Fe4CoGa (No. 123)
functional: PBEsol+SOC
near-Fermi-level density of states (DOS, window half-width ≈ 0.4 eV): 0.839 states/eV per atom
largest atomic spin magnetic moment: 2.632 Bohr magnetons
largest orbital moment magnitude on any atom: 0.077 Bohr magnetons

TaNb5N10 (No. 8)
functional: DFT-PBEsol
longitudinal wave velocity of the polycrystalline aggregate: 7.472 km/s
vt (polycrystal): 3.775 km/s
θD from the mean sound velocity: 540.5 K

Sr2BiSb2 (No. 71), with the lattice vectors of Ba2BiSb2
functional: DFT-HSE06
remark: without LO-TO splitting
highest Γ-point phonon frequency: 122 1/cm

SrCaS2 (No. 166), +3% biaxial strain parallel to (10-10), zero out-of-plane strain
functional: HSE06+BSE
binding energy of the lowest Q = 0 exciton: 0.410 eV
photon energy of the first optically allowed exciton resonance: 3.699 eV
index of refraction n at a wavelength of 589 nm accounting for electron-hole attraction: 2.337

TiW (No. 65)
functional: DFT (LDA)
average volume per atom: 15.2 A^3/atom

LiTiRhSn (F-43m)
functional: PET-OMAD-S (machine-learned potential)
longitudinal wave velocity of the polycrystalline aggregate: 5.179 km/s
vt (polycrystal): 2.682 km/s
θD from the mean sound velocity: 361.7 K

MgCdSeTe (No. 160), P = 3 GPa
functional: DFT-r2SCAN
average volume per atom: 28.9 A^3/atom

InGaAl2Sb4 (No. 115)
functional: DFT-PBEsol
remark: without LO-TO splitting
highest Γ-point phonon frequency: 323 1/cm

La6WO12 (No. 148)
functional: DFT-HSE06
calculated VBM–CBM gap: 4.72 eV

TlGa4AlSb6 (No. 156)
functional: DFT-r2SCAN
remark: without LO-TO splitting
highest Γ-point phonon frequency: 321 1/cm

shirokshinite (KNaMg2Si4O10F2), -4.5% axial strain along [100] at fixed cross-section
functional: DFT-r2SCAN
static dielectric constant: 5.8

Ca4AsSbO (No. 107), biaxially strained by +1.6% in the (100) plane
functional: DFT (LDA)
lowest zone-centre optic mode frequency (negative when imaginary): 87.53 1/cm

LaGaSe2 (No. 4), biaxially strained by +1% in the (001) plane
functional: DFT-HSE06
average volume per atom: 25.4 A^3/atom

Zr2Ta2CoIrSi4 (No. 21)
functional: DFT-r2SCAN
remark: doubtful
formation enthalpy: -0.50 eV per atom

Ca2P (No. 141)
functional: DFT-r2SCAN
near-Fermi-level density of states (DOS, window half-width ≈ 0.2 eV): 0.884 states/eV per atom
direction-averaged ωp: 1.520 eV
Drude ħω_p (ab-plane component): 1.425 eV
bare c-axis plasma frequency ωp,c: 1.696 eV
ρ × λ (directional average): 36.45 10⁻¹⁶ Ω m²
ρλ figure of merit for basal-plane transport: 38.33 10⁻¹⁶ Ω m²

CuSbS (Pnma), on the lattice of CuSbSe
functional: DFT-HSE06
calculated smallest direct gap: 0.776 eV

Ti2HfMoC4 (No. 10)
functional: DFT-HSE06
remark: doubtful: it includes the strain energy of another functional's geometry
formation enthalpy: -0.74 eV per atom

Pt2IrZn (Cmmm)
functional: DFT-PBEsol
remark: without LO-TO splitting
highest Γ-point phonon frequency: 209 1/cm

ScTiSnN (P-3m1)
functional: rev-vdW-DF2
formation enthalpy: -1.30 eV per atom

zinc-blende beryllium sulphide (No. 216), biaxially strained by -1% in the (111) plane
functional: WC
energy relative to the unstrained structure: 2.301 meV atom⁻¹
avg. in-plane stress (+ = tension): -2.403 GPa

Na3As-type lithium phosphide
functional: DFT (LDA)
average volume per atom: 13.7 A^3/atom
experimental value: volume = 14.63 Å³/atom (167 K, diffraction)

ZrAl (No. 63), with the lattice vectors of ZrSi
functional: WC
near-Fermi-level density of states (DOS, window half-width ≈ 0.2 eV): 0.766 states/eV per atom

L12 Pt3In (No. 221), under uniaxial strain of +2.25% in the [111] direction
functional: PET-OMAD-S (machine-learned potential)
energy relative to the unstrained structure: 5.066 meV atom⁻¹
uniaxial stress (+ tensile, − compressive): 4.509 GPa

RbKLi2Se2 (No. 99)
functional: DFT (LDA)
θD from the mean sound velocity: 247.6 K